Computed values

orthorhombic ZrP2 (210) surface (space group No. 62)
functional: DFT (r2SCAN)
WF: 4.12 eV

In4As3Sb at −2% strain
functional: DFT-PBEsol
formation energy relative to the binaries: 17.6 meV/atom

orthorhombic BaCu2Te2 (space group No. 62)
functional: DFT (r2SCAN)
density ρ: 6.67 g cm⁻³
formation energy with respect to competing phases: 28 meV/atom
cohesive energy E_c: 3.74 eV per atom

orthorhombic PdAg5Cd (001) surface (space group No. 44)
functional: RPBE
E_ad of H using RPBE: 0.22 eV

GaAs with 3×10¹⁶ cm⁻³ Ge at +0.6% strain
functional: VASP (r²SCAN)
E_b: 24.7 meV
RMS radius: 3.82 nm
T_freeze-out: 103 K

rhombohedral Sr3V2O8 (space group No. 166)
functional: DD-r²SCANH with spin-orbit coupling
theoretical bandgap: 6.63 eV
measured: band gap = 3.45 eV (powder, 295 K, UV-visible diffuse reflectance)

cubic LuZr3 (221) surface (space group No. 221)
functional: DFT-PBE
remark: perhaps lowered by a distortion
surface energy σ: 1.35 J/m2

Ba5Nb2O10 (space group Cmc21)
functional: DFT (r2SCAN)
magnetization M: 0.00 μ_B/atom

GaInPSb on −0.8%-strained InAs (cation first, with P–Ga pairs)
functional: our DFT code (r²SCAN)
remark: positive if it keeps its carrier in the second material
ΔE_v: -0.327 eV
conduction band offset (CBO): 0.295 eV

half-Heusler HfPdSn (space group F-43m)
functional: r²SCAN+rVV10
V/N: 20.9 Å^3/atom
measured: volume = 20.83 Å³/atom (diffraction)

NdNiGe (space group P4/nmm), (001) surface, no spin
functional: DFT (r2SCAN)
WF: 2.23 eV

trigonal NaGe2AsCl14 (space group No. 163)
functional: hybrid DFT (HSE06)
theoretical direct gap E_g^dir: 2.90 eV